[PBEsol] tetragonal Ti2Rh in I4/mmm, No. 139, (001) face, 19.4 Å film: calculated energy band gap = 0.00 eV; vs experiment: bulk Ti2Rh (phase not stated): band gap = 0 eV (a metal, no gap)
[r²SCAN] monoclinic V10Mn in C2/m, No. 12, (001) face, 14.6 Å film: calculated energy band gap = 0.00 eV
[r²SCAN] orthorhombic CdHg3ZnTe5 in Imm2, No. 44, (100) face, 6.8 Å film: calculated energy band gap = 1.13 eV
[HSE06] tetragonal YIr2GaSi in P4/nmm, No. 129, (100) face, 8.1 Å film: calculated energy band gap = 0.00 eV
[HSE06+D3(BJ)] monoclinic Hf4S7Se in Cm, No. 8, isolated sheet, 1 layer: calculated energy band gap = 1.88 eV
[HSEsol+SOC] orthorhombic SrRhZn in Pnma, No. 62, (010) face, 9.0 Å film: calculated energy band gap = 0.00 eV
[TPSSh] orthorhombic silicon monoselenide (SiSe) in Cmc2_1, No. 36: calculated energy band gap = 1.04 eV
[HSE06] cubic scandium nitride: calculated energy band gap = 0.93 eV; vs experiment: band gap = 0.9 eV
[HSE06] monoclinic Sc2GaAlN4 in C2/m, No. 12, (010) face, 4.6 Å film: calculated energy band gap = 1.55 eV
[HSE06+D3(BJ)] monoclinic vanadium(III) chloride (VCl3) in C2/m, No. 12, isolated sheet, 1 layer (remark: doubtful): calculated energy band gap = 2.58 eV; vs experiment: VCl3 (R-3): band gap = 2.08 eV (film, 1 layer, 4.3 K, scanning tunnelling spectroscopy)
[HISS] Cd3Zn2SeTe4 in Imm2: calculated energy band gap = 1.89 eV
[HSE06] tetragonal Mg5Rh4Pd in P4/mmm, No. 123: calculated energy band gap = 0.00 eV
[HSE06] monoclinic SrBiO2Br in P2_1/m, No. 11, (010) face, 4.2 Å film: calculated energy band gap = 4.20 eV
[HSE06] monoclinic Ba3Ag2Sn2 in C2/m, No. 12, (001) face, 7.8 Å film: calculated energy band gap = 0.00 eV
[r²SCAN] tetragonal SrNi2Ge2 in I4/mmm, No. 139, (101) face, 15.3 Å film: calculated energy band gap = 0.00 eV; vs experiment: bulk SrNi2Ge2 (ThCr2Si2 type, I4/mmm): band gap = 0 eV (a metal, no gap)
[r²SCAN] rhombohedral Cd4HgS3Se2 in R3m, No. 160: calculated energy band gap = 0.70 eV
[r²SCAN] cubic calcium hexafluorozirconate, (001) face, 12.8 Å film: calculated energy band gap = 7.29 eV
[HSEsol] tetragonal Ti4SiBi2 in I4/mcm, No. 140: calculated energy band gap = 0.00 eV
[HISS] orthorhombic Au2Ag6Sb in Immm, No. 71, (010) face, 17.4 Å film: calculated energy band gap = 0.00 eV
[HSE06] orthorhombic BaCaZnAs2 in Cmc2_1, No. 36, (010) face, 8.5 Å film: calculated energy band gap = 0.86 eV
[HSE06] CdInSbS in R3m: calculated energy band gap = 0.27 eV
[HSE06] tetragonal Ca5PdAg4 in P4/mmm, No. 123, (101) face, 3.5 Å film: calculated energy band gap = 0.00 eV
[HSE12s] trigonal CaScPt2Ga2 in P-3m1, No. 164, (11-20) face, 4.4 Å film: calculated energy band gap = 0.00 eV
[PBEsol] orthorhombic YIrSi in Pnma, No. 62, (010) face, 4.2 Å film: calculated energy band gap = 0.00 eV; vs experiment: bulk YIrSi (Pnma): band gap = 0 eV (a metal, no gap)
[HSE06] orthorhombic Y3RhPd2InSn2 in Amm2, No. 38, (110) face, 5.3 Å film: calculated energy band gap = 0.00 eV
[HSE06] tetragonal IrNiO4 in I4_1md, No. 109: calculated energy band gap = 0.00 eV
[HSE06] NdScO3 in Pnma: calculated energy band gap = 5.43 eV; vs experiment: NdScO3 (Pnma): optical gap = 5.52 eV (extrapolated as a direct edge, at an unstated temperature, by spectroscopic ellipsometry, on a film)
[r2SCAN+SOC] orthorhombic AuCu5 in Cmmm, No. 65, (100) face, 9.2 Å film: calculated energy band gap = 0.00 eV
[r²SCAN] TaPtZn2 in P4mm, (110) surface, 8.0 Å film: calculated energy band gap = 0.00 eV
[r2SCAN+rVV10] Ca2Ni in Cmcm: calculated energy band gap = 0.00 eV
[HSE06] cubic K3CrH6 in Fm-3m, No. 225, (110) face, 5.9 Å film: calculated energy band gap = 3.61 eV
[HLE16] monoclinic Ba2HgAsSb in P2_1/m, No. 11: calculated energy band gap = 0.85 eV